Calculated properties

GGA-PBEsol predicts that In₃AlN₄ (R3m, No. 160) has a C44 of 49.90 GPa, an isotropic Poisson ratio (VRH) of 0.321, a Vickers hardness HV from an empirical formula of 9.056 GPa, a longitudinal acoustic velocity (polycrystalline average) of 6.031 km s⁻¹, a S-wave velocity of the polycrystalline material of 3.098 km s⁻¹ and an elastic-constant Debye temperature TD of 426.6 K.
MACE-MPA-0 (machine-learned potential) predicts that Mg₁₄InSb (P-6m2, No. 187) has a C44 of 14.04 GPa, an isotropic Poisson ratio (VRH) of 0.328, a longitudinal acoustic velocity (polycrystalline average) of 4.792 km s⁻¹, a S-wave velocity of the polycrystalline material of 2.426 km s⁻¹ and an elastic-constant Debye temperature TD of 285.0 K.
PET-OMAD-S (machine-learned potential) predicts that MgTiO₃ (P4mm, No. 99) (under 15 GPa) has a volume of 10.6 Å³/atom. When MgTiO3 (R-3) at ambient pressure is measured, the volume is 10.25 Å³/atom (diffraction).
PET-OMat-S (machine-learned potential) gives Pb₃Hf₂S₇ (I4/mmm, No. 139) (remark: without LO-TO splitting) a highest-frequency Γ mode without LO–TO splitting of 375 cm^-1.
GFN1-xTB (tight binding) predicts that 2H-WSe2 (P63/mmc) (-4.5% biaxial strain in the (0001) plane) has a strain energy of 53.06 meV per atom and an average in-plane stress (σxx + σyy)/2 (tensile > 0) of -10.96 GPa.
PW91 predicts that wurtzite GaP (P63mc) (+1% uniaxial strain along [1-100]) has a hole conductivity effective mass (directional harmonic mean) of 0.268 m0. Experiment gives unstrained GaP (F-43m) a hole mass of 0.6 m_e (weighted average).
GLLB-SC gives TiSnO4 (Pnc2) a CBM effective mass of 1.11 m0.
GGA-PBE gives a sheet of Nb2MoWS8 (+0.5% biaxial strain in its plane) a work function φ of 5.84 eV.